| Crystal | Space group | System | Functional | E_form [eV/atom] | experiment |
|---|---|---|---|---|---|
| Ga2GeSe | I-42d | - | r²SCANh | -0.37 | - |
| Cu4Al4MoO4(SO4)7 | Cm | - | r²SCANh | -1.77 | - |
| CePd2Si2 | I4/mmm | - | r2SCAN | -0.94 | - |
| MgHf4N5 | I4/m | - | r2SCAN | -1.83 | - |
| NaBrO2 | P2_1/c | - | r2SCAN | -0.60 | - |
| LaNi3Cu2 | P6/mmm | - | PBEsol | -0.24 | formation enthalpy = -128.3 kJ/mol, or -0.2216 eV/atom (298 K) |
| SrPdIn2 | Cmcm | - | r2SCAN | -0.70 | - |
| Ba2Ni3 | P-3m1 | - | r²SCAN+rVV10 | 0.00 | - |
| Fe5Co2 | R-3m | - | OFR2 | -0.08 | - |
| HoRh3B2 | P6/mmm | - | r2SCAN | -0.79 | - |
| Tm5Pt3 | P6_3/mcm | - | r2SCAN | -1.15 | - |
| CoIn2 | Fddd | - | r2SCAN | 0.04 | - |
| Zn2SiTe4 | I-4 | - | r²SCAN+rVV10 | -0.33 | - |
| LiInTeS | I2_12_12_1 | - | r²SCAN+rVV10 | -0.91 | - |
| Sr2Sc2(B2O5)(BO3)2 | P-1 | - | r2SCAN | -3.17 | - |
| PbMg7Cd4Zn4S16 | I-4 | without spin polarization | r²SCANh | -1.20 | - |
| NiAs-type PtSn | P6_3/mmc | - | PBEsol | -0.59 | formation enthalpy = -117 kJ/mol, or -0.607 eV per atom (give or take 0.022, at 298 K, by direct calorimetry) |
| Ca3Pt4Al7 | Immm | - | r2SCAN | -0.95 | - |
| Ta4Nb3Co6 | R-3m | - | r2SCAN | -0.12 | - |
| LaPt8 | I4/mmm | - | r2SCAN | -0.30 | - |
| Ag2MgSnS4 | Pc | - | r²SCAN+rVV10 | -0.65 | - |
| scheelite HoVO4 | - | - | r2SCAN | -3.30 | - |
| HgInGaS4 | I-4 | - | r2SCAN | -0.64 | - |
| MgP2 | C2/c | - | r2SCAN | -0.45 | - |